Computed values

rhombohedral lithium magnesium zinc nitride Li2MgZnN2 [R3m, #160], [11-20]–[1-100] shear strain: +1.5% / rMS-RPBEl / calculated smallest direct gap: 1.318 eV
trigonal lead mercury zinc telluride PbHg2ZnTe4 [P3m1, #156] / evGW0@r²SCAN (remark: doubtful: the step to a band edge, which was taken from another method's bands, may not hold here) / calculated smallest direct gap: 0.584 eV
rhombohedral calcium scandium niobium oxide Ca2ScNbO6 [R-3, #148] / LDA / calculated smallest direct gap: 3.310 eV
rhombohedral ordered In0.5Al0.5N [R-3m, #166], pressurized to 5 GPa / HSE06 / calculated smallest direct gap: 3.744 eV; vs experiment: In0.5Al0.5N (alloy, wurtzite, P63mc): optical gap = 2.56 eV (film, sputtered on sapphire, degenerate n-type 10^20-10^21 cm-3, Burstein-Moss shifted)
rhombohedral potassium strontium phosphide KSrP [R-3m, #166] / MS2 / calculated smallest direct gap: 1.133 eV
orthorhombic tantalum oxide Ta2O5 [Cmmm, #65], [100]–[010] shear strain: +2.4% / HSE06 / calculated smallest direct gap: 4.255 eV; vs experiment: unstrained Ta2O5 (Amm2): band gap = 4.0 eV (powder, diffuse reflectance)
tetragonal ordered Cd0.25Zn0.75Se [P-4m2, #115], under biaxial strain of -0.75% in the (110) plane / HSE06 / calculated smallest direct gap: 2.011 eV / strain-induced change in total energy: 0.609 meV atom⁻¹ / mean in-plane stress (negative in compression): -0.536 GPa; vs experiment: Cd0.25Zn0.75Se (alloy, F-43m): band gap = 2.46 eV (film, 15 K, photoluminescence)
Ga2Al3Sb5 [R3m] / HSE06 / calculated smallest direct gap: 1.267 eV
Al5As4Sb [I-4], -0.8% uniaxial strain along [001] / HSE06 / calculated smallest direct gap: 2.442 eV
rhombohedral SSe2Y2 [R-3m, #166], with the lattice vectors of Bi2SSe2 / HSE06+D3 / calculated smallest direct gap: 3.080 eV
GaAl2N3 [Immm], -0.8% uniaxial strain along [010] / HSE06 / calculated smallest direct gap: 4.237 eV; vs experiment: GaAl2N3 (alloy, P63mc): band gap = 4.87 eV (film, optical transmittance and reflectance)
cubic lithium scandium nickel silicide LiScNiSi [F-43m, #216], under biaxial strain of -1.2% in the (001) plane / Hartree-Fock / calculated smallest direct gap: 4.087 eV
MgCu2O4 [Pmna] / PBEsol+U / calculated smallest direct gap: 0.974 eV
trigonal ordered Ga0.625In0.375As [P3m1, #156] / r²SCAN+rVV10 / calculated smallest direct gap: 0.274 eV
cubic tantalum ruthenium antimonide TaRuSb [F-43m, #216] / HSE06 / calculated smallest direct gap: 2.619 eV
Ga2Te5 [I4/m] / r2SCAN / calculated smallest direct gap: 1.359 eV; vs experiment: Ga2Te5 (I4/m): smallest direct gap = 1.36 eV (film, optical absorption corrected for scattering)